First-principles data

crystal & symmetry & case & theory & remark & result & expt. \\
\hline
wurtzite GaP & P63mc & - & HSE06@PBE & - & calculated E_gap 2.14 eV & GaP (P63mc): band gap 2.19 eV (nanostructure, film, 10 K, photoluminescence excitation) \\
monoclinic AuCuF6 & P2_1/c & - & r2SCAN & - & E_form -1.34 eV/atom & - \\
NbRu3Si2 & P4/mmm & neutral Ru-on-Si antisite, 24-atom cell & r2SCAN & doubtful & density of states within about 0.4 eV of the Fermi energy 0.573 states/eV per atom & - \\
cubic La6Al2NO & Fm-3m & Pb incorporated on the Al sublattice, site fraction 1/8 & PBEsol & - & density of states within about 0.4 eV of the Fermi energy 0.580 states/eV per atom & - \\
tetragonal MgPd7As2Te2 & I4/mmm & P incorporated on the As sublattice, site fraction 1/4 & optB88-vdW & - & density of states within about 0.4 eV of the Fermi energy 0.409 states/eV per atom & - \\
monoclinic UV2O6 & C2/m & - & HSE06 & doubtful & calculated E_gap 0.00 eV & - \\
tetragonal ScMnGe & P4/nmm & - & PET-OMat-S (machine-learned potential) & - & c44 56.68 GPa; isotropic Poisson ratio (VRH) 0.272; vL (polycrystal) 5.549 km s⁻¹; speed of sound (shear waves, polycrystal) 3.107 km s⁻¹; θD from the mean sound velocity 402.5 K & - \\
monoclinic La3Ni7Cu2 & C2/m & (100) slab, 8.2 Å slab & LDA & doubtful: it includes the strain energy of another functional's geometry & surface energy 1.65 J/m² & - \\
tetragonal HfPdZn4 & P4/mmm & (110) slab, 10.6 Å slab & r2SCAN & - & work function Φ 4.33 eV & - \\
Fe2CoGe & F-43m & Mo substituting for Ge, 1 in 8 & r2SCAN+rVV10 & doubtful & net spin magnetisation per cell 46.64 μ_B & - \\
AgInZrTe3 & P21/m & (010) surface, 6.1 Å film & mBEEF & - & calculated E_gap 0.00 eV & - \\
ZrSn2S6 & P-31m & sheet, 2 layers & HISS+SOC & doubtful & hole effective mass mh* harmonically averaged over directions 0.572 m_0 & - \\